First-principles data

With r2SCAN, we obtain for In₃ZrY₂ in P4/mmm an atomic volume of 24.6 Å³/atom.
With r2SCAN, we obtain for Tb3InS6 in Pnnm an atomic volume of 21.5 Å³/atom.
Calculations on GaAg₂Ca₂ in C2/m with r2SCAN yield an atomic volume of 24.3 Å³/atom.
Calculations on Bi₂SnIn₃Ca₃ in P6̄2m with r²SCAN+rVV10 yield an atomic volume of 29.7 Å³/atom.
With r2SCAN, we obtain for SnAuEr in P6₃mc an atomic volume of 23.0 Å³/atom. In experiments on SnAuEr (F-43m), the volume is 24.02 Å³/atom (diffraction).
With r²SCAN+U+rVV10, we obtain for Tl2CoCl2F2 in C2/m an atomic volume of 21.2 Å³/atom.
Calculations on ordered Sr₀.₅Ca₀.₅Pd₂ in F4̄3m with r2SCAN yield an atomic volume of 19.5 Å³/atom.
With r²SCAN+U, we obtain for NiSnS₂O₈ in C2/m an atomic volume of 12.8 Å³/atom.
Calculations on Mn3RhPd12 in P4/mmm with r2SCAN yield an atomic volume of 14.8 Å³/atom.
Calculations on PuPdGa in P63/mmc with r2SCAN yield an atomic volume of 20.1 Å³/atom.
Calculations on Ag₂Pd₂Mg in C2/m with r2SCAN yield an atomic volume of 16.2 Å³/atom.
Calculations on Ca₂SrAsCl₃ in P4/mmm with r²SCAN+rVV10 yield an atomic volume of 28.5 Å³/atom.
Calculations on Pd₅Ba₂Ge₃ in Ibam with r2SCAN yield an atomic volume of 21.1 Å³/atom.
Calculations on Rh₄Y₃La in R3̄m with r2SCAN yield an atomic volume of 20.7 Å³/atom.
With r2SCAN, we obtain for Ga₅CuPtSr in Imm2 an atomic volume of 18.3 Å³/atom.
Calculations on Rh₇Sb in Fm3̄m with r2SCAN yield an atomic volume of 14.4 Å³/atom.